Task: estimate the DFT (r2SCAN) result for YTiN in P4/nmm.
Answer: volume 16.1 A^3/atom

Q: What does MACE-MPA-0 (machine-learned potential) give for cubic Al1 Co3 in Fm-3m, No. 225?
A: The volume is 11.5 A^3/atom.

Task: estimate the DFT (r2SCAN) result for tetragonal Cl1 O3 Sc1 Sr2 in P4/nmm, No. 129 (+1.5% uniaxial strain parallel to [110]).
Answer: volume 16.9 A^3/atom

Q: What does PET-OMAD-S (machine-learned potential) give for cubic La1 Pt1 Sb1 in F-43m, No. 216?
A: The volume is 26.0 A^3/atom.

Q: What does DFT (PBEsol) give for monoclinic In2 P1 Sb1 in Cm, No. 8?
A: The volume is 29.7 A^3/atom.

Task: estimate the DFT (PBEsol) result for tetragonal Cu1 Hf1 Ni2 in P4/mmm, No. 123.
Answer: volume 13.1 A^3/atom

Task: estimate the vdW-DF-C09 result for rhombohedral I1 Li2 O6 Sc1 in R-3, No. 148 (at a pressure of 8 GPa).
Answer: volume 10.2 A^3/atom

Task: estimate the DFT (LDA) result for orthorhombic Cd3 Mg2 Te6 Zn1 in C222, No. 21.
Answer: volume 32.3 A^3/atom

Task: estimate the DFT (r2SCAN) result for antiperovskite Cr3PtN (remark: not the ground state; doubtful).
Answer: volume 11.0 A^3/atom

Task: estimate the hybrid DFT (HSE06) result for rhombohedral Al1 Ga3 N3 Sb1 in R3m, No. 160.
Answer: volume 14.8 A^3/atom

Q: What does hybrid DFT (HSE06) give for tetragonal Ag3 Bi1 S4 in I-42m, No. 121?
A: The volume is 25.3 A^3/atom.

Q: What does MS0 give for cubic Li1 Os1 Sn1 Ta1 in F-43m, No. 216?
A: The volume is 15.4 A^3/atom.

Task: estimate the PET-MAD-S 1.6 (machine-learned potential) result for cubic zinc sulfide (ε_biax = +1% in the (110) plane).
Answer: volume 19.8 A^3/atom
Experiment gives unstrained ZnS (F-43m) a volume of 20.51 Å³/atom (diffraction).

Task: estimate the DFT (PBEsol) result for tetragonal Ba1 C2 Co2 in I4/mmm, No. 139.
Answer: volume 13.0 A^3/atom

Task: estimate the DFT (r2SCAN) result for Pt in Fm-3m.
Answer: volume 15.3 A^3/atom
When it is measured, the volume is 15.09 Å³/atom (diffraction).

Q: What does DFT (PBEsol) give for tetragonal Au1 Pt3 Zn2 in P4/mmm, No. 123?
A: The volume is 14.6 A^3/atom.

Task: estimate the HSEsol result for GaAlB3N5 in R3m (+1.5% biaxial strain in the (0001) plane).
Answer: volume 7.9 A^3/atom

Task: estimate the r2SCAN+SOC result for tetragonal Ga1 In1 N1 Sb1 in P4/nmm, No. 129.
Answer: volume 20.2 A^3/atom

Q: What does HISS give for TaNi5 in Cmmm?
A: The volume is 11.3 A^3/atom.

Task: estimate the BEEF-vdW result for trigonal Pt1 Se6 Ti1 Zr1 in P3m1, No. 156.
Answer: volume 25.6 A^3/atom

Task: estimate the r2SCAN+D4 result for rhombohedral As1 Ba1 O3 in R3m, No. 160.
Answer: volume 17.6 A^3/atom

Q: What does PET-OMat-S (machine-learned potential) give for rhombohedral Co1 Ge2 Pd1 Si2 in R-3m, No. 166?
A: The volume is 15.6 A^3/atom.

Q: What does LC-ωPBE give for rhombohedral As1 Ba1 Bi1 O6 Sr1 in R3, No. 146?
A: The volume is 13.8 A^3/atom.

Task: estimate the EAM (force field) result for cubic Fe1 Ni7 in Fm-3m, No. 225.
Answer: volume 11.0 A^3/atom

Task: estimate the AM05 result for tetragonal Mg2 O3 Zn1 in P4/nmm, No. 129 (+1.5% uniaxial strain parallel to [100]).
Answer: volume 9.6 A^3/atom

Task: estimate the HSEsol result for CsHS in P21/m.
Answer: volume 29.7 A^3/atom

Task: estimate the MACE-MPA-0 (machine-learned potential) result for Ti3Zn2In in P4/mmm.
Answer: volume 16.8 A^3/atom

Q: What does hybrid DFT (HSE06) give for monoclinic Li2 S2 Se2 Si1 Zn1 in C2, No. 5?
A: The volume is 20.8 A^3/atom.

Q: What does MACE-MPA-0 (machine-learned potential) give for MoAu5 in P2/m?
A: The volume is 17.7 A^3/atom.

Q: What does DFT (LDA) give for orthorhombic Ge1 Hf2 O8 Sn1 in Cmmm, No. 65?
A: The volume is 11.5 A^3/atom.

Task: estimate the DFT (PBEsol) result for orthorhombic C1 N1 Ta1 Zr1 in Pmm2, No. 25.
Answer: volume 11.4 A^3/atom

Task: estimate the optB88-vdW result for ZnN6 in C2.
Answer: volume 13.8 A^3/atom